Volume: theory against experiment

Na3Mg(CO3)(PO4) (P21/m). In the lab it is 11.58 Å³/atom (300 K, diffraction). Calculations give 11.47 Å³/atom with r²SCAN+U, 11.63 Å³/atom with PBE0 and 11.47 Å³/atom with r2SCAN.

D019 MoCo3 (P63/mmc). In the lab it is 11.69 Å³/atom (diffraction). Calculations give 11.36 Å³/atom with r2SCAN, 11.51 Å³/atom with PBE and 11.57 Å³/atom with MACE-MPA-0 (machine-learned potential).

Na2SrMg(PO4)2 (P21/c). Experiment gives 11.61 Å³/atom (diffraction). Calculations give 11.56 Å³/atom with r2SCAN.

MgSi2B12 (Pnma). In the lab it is 9.35 Å³/atom (diffraction). Calculations give 9.36 Å³/atom with r²SCAN+rVV10 and 9.39 Å³/atom with r2SCAN.

Rb2Ti(IO3)6 (R-3). Experiment gives 15.81 Å³/atom (296 K, diffraction). Calculations give 16.15 Å³/atom with r2SCAN.

Na5AgGe2S7 (C2/c). Experiment gives 22.52 Å³/atom (296 K, diffraction). Calculations give 22.45 Å³/atom with r2SCAN.

TbNi2B2 (C2/c). Experiment gives 12.12 Å³/atom (diffraction). Calculations give 12.19 Å³/atom with PBE and 12.04 Å³/atom with r2SCAN.

TlCr5Se8 (C2/m). Experiment gives 20.76 Å³/atom (diffraction). Calculations give 21.82 Å³/atom with PBE0, 21.74 Å³/atom with r2SCAN and 19.54 Å³/atom with PBEsol.

orthorhombic Li2NiO2. Experiment gives 9.39 Å³/atom (diffraction). Calculations give 9.156 Å³/atom with PBEsol, 9.23 Å³/atom with r²SCAN+U and 9.2 Å³/atom with r2SCAN.

Cs2Sn2O3 (Pnma). In the lab it is 26.63 Å³/atom (diffraction). Calculations give 26.87 Å³/atom with HSEsol, 26.18 Å³/atom with r²SCAN+rVV10 and 27.77 Å³/atom with r2SCAN.

AuCd-type MoIr. Experiment gives 14.64 Å³/atom (diffraction). Calculations give 14.49 Å³/atom with HSE06, 14.29 Å³/atom with LDA and 14.73 Å³/atom with r2SCAN.

beta-Co2SiO4. Experiment gives 9.87 Å³/atom (diffraction). Calculations give 9.89 Å³/atom with r²SCAN+U, 9.86 Å³/atom with HSE06 and 9.77 Å³/atom with r2SCAN.